Calculated properties

Li2MgGeTe4 [I-4] by PET-MAD-S 1.6 (machine-learned potential) -> shear modulus (VRH average) 10.98 GPa, aggregate Young's modulus Y (VRH) 28.84 GPa, C11 33.91 GPa, C12 19.92 GPa, C13 22.08 GPa, C33 36.80 GPa
Cu2ZnGeS2Se2 [Fmm2] by HSE -> computed VBM–CBM gap 1.2 eV; vs expt.: Cu2ZnGeS2Se2 (alloy, I-4): band gap 1.69 eV (film, external quantum efficiency edge)
SC16 gallium arsenide, +2.25% (111) biaxial strain by BEEF-vdW (remark: doubtful: differences from other cells or methods may come from unequal k-meshes, smearings or other settings; without LO-TO splitting) -> highest phonon wavenumber at q = 0 (without LO–TO splitting) 233 cm^-1; vs expt.: unstrained GaAs (F-43m): highest zone-centre phonon 269 cm⁻¹ (far-infrared ellipsometry)
Ba3SrO4 [Pm-3m] by LDA -> computed VBM–CBM gap 1.8 eV
InAl4P3As2 [R3m], at 1.5 GPa by r2SCAN+D3(BJ) -> computed VBM–CBM gap 1.5 eV
AgZrSe2 [P-3m1] by r²SCAN -> computed VBM–CBM gap 0.0 eV
TiIr [Cmcm] by LDA+SOC -> computed VBM–CBM gap 0.0 eV; vs expt.: TiIr (phase not stated): band gap 0 eV (a metal, no gap)
RbInGeBr6 [P312] by GGA-PBEsol -> atomic volume 36 Å3/atom
CoMg [Pm-3m] by r2SCAN+SOC -> net magnetization 0.6 μB per atom
AgIn3As2S2 [P-4m2] by MACE-MPA-0 (machine-learned potential) (remark: without LO-TO splitting) -> highest phonon wavenumber at q = 0 (without LO–TO splitting) 265 cm^-1
HfSnSe4 [P2/m], lattice fixed to that of HfTiSe4 by rVV10 (remark: without LO-TO splitting) -> highest phonon wavenumber at q = 0 (without LO–TO splitting) 231 cm^-1
ZrTiVS6 [P3m1] by r²SCAN (remark: doubtful: it includes the strain energy of another functional's geometry) -> formation energy -1.4 eV/atom
SrCaNH [R3m] by PBEsol+D3(BJ) (remark: doubtful) -> reciprocal of the direction-averaged inverse hole effective mass 3.255 m₀
Mg2HgZn3Te6 [P3m1] by GW (G0W0@r2SCAN) -> computed VBM–CBM gap 1.5 eV
Ba2MgP2 [Cmc21] by PET-MAD-S 1.6 (machine-learned potential) -> frequency of the lowest Γ-point optical mode (negative values denote imaginary frequencies) 62.25 cm^-1, orientation-averaged phonon thermal conductivity at 300 K 2.582 W/mK, average κL at 300 K (isotopically pure) 2.607 W/mK
Ag2AuIn [P4/mmm], on the lattice of Pd2AuIn by r²SCAN -> D(E) averaged from about 0.2 eV below to about 0.2 eV above EF 0.254 states/eV per atom, average Fermi velocity 12.75 10⁵ m/s
GaAl2BAs4 [P3m1] by HISS+SOC -> computed direct band gap 0.973 eV
Ba2TaSnO6 [P4/mmm] by r²SCAN -> formation energy -2.8 eV/atom
TaNbGe2Si2 [C2/m] by GGA-PBEsol -> D(E) averaged from about 0.2 eV below to about 0.2 eV above EF 0.287 states/eV per atom, shear modulus (VRH average) 138.5 GPa, aggregate Young's modulus Y (VRH) 328.0 GPa, intraband plasma frequency ωp (isotropic average) 5.362 eV, direction-averaged ρλ 13.60 10⁻¹⁶ Ω m², VRH Poisson's ratio 0.184
InGaAl2P2Sb2 [P2], +1.2% (001) biaxial strain by PET-OMat-S (machine-learned potential) (remark: without LO-TO splitting) -> highest phonon wavenumber at q = 0 (without LO–TO splitting) 359 cm^-1
Mg5Se4Te [R3m] by GW (G0W0@r2SCAN) -> computed VBM–CBM gap 3.1 eV
Sn2Ge5Si [P3m1], [0001] axis strained uniaxially by -3% by GFN1-xTB (tight binding) -> frequency of the lowest Γ-point optical mode (negative values denote imaginary frequencies) 23.95 cm^-1
TiGaSi [Cmcm], +1.2% biaxial strain in the (001) plane by LDA -> atomic volume 15 Å3/atom
GaAlN2 [P4/nmm] by LDA -> atomic volume 9 Å3/atom
AgBO2 [C2/c] by LDA -> atomic volume 11 Å3/atom
LaTi2InC [P4/mmm], on the lattice of LaTi2AlC by r2SCAN+SOC -> maximum spin magnetic moment on a single atom 0.622 Bohr magnetons, maximum absolute m_orb over all atomic sites 0.013 Bohr magnetons
RhAu2Zn4 [I4/mmm] by PET-OMat-S (machine-learned potential) -> shear modulus (VRH average) 45.21 GPa, aggregate Young's modulus Y (VRH) 119.8 GPa, C11 183.8 GPa, C12 60.66 GPa, C13 95.05 GPa, C33 157.3 GPa
Ti2MnFePt4 [Cmmm] by r²SCAN -> crystallographic density Dx 13.94 g/cm³, ⟨dNN⟩ 2.731 Å, length of lattice vector a 5.569 Å, b-axis length 7.583 Å, c-axis lattice parameter 5.568 Å, mean nearest-neighbour (NN) distance of iron for a coordination number of 12 2.748 Å
LiPr2S3H [Immm] by MACE-MPA-0 (machine-learned potential) -> shear modulus (VRH average) 42.69 GPa, aggregate Young's modulus Y (VRH) 108.1 GPa, VRH Poisson's ratio 0.267, longitudinal sound velocity vl (polycrystalline) 5.291 km/s, aggregate shear-wave velocity VS 2.985 km/s, Debye temperature from elastic constants 369.8 K
K2CuIrH6 [P-3m1], +1% (0001) biaxial strain by HSE -> frequency of the lowest Γ-point optical mode (negative values denote imaginary frequencies) -36.18 cm^-1
Ag2ZnSiTe4 [I-4] by GGA-PBEsol -> electron effective mass m* 0.07 m₀
B3N2P [I-4m2] by LDA -> Debye temperature from elastic constants 1481 K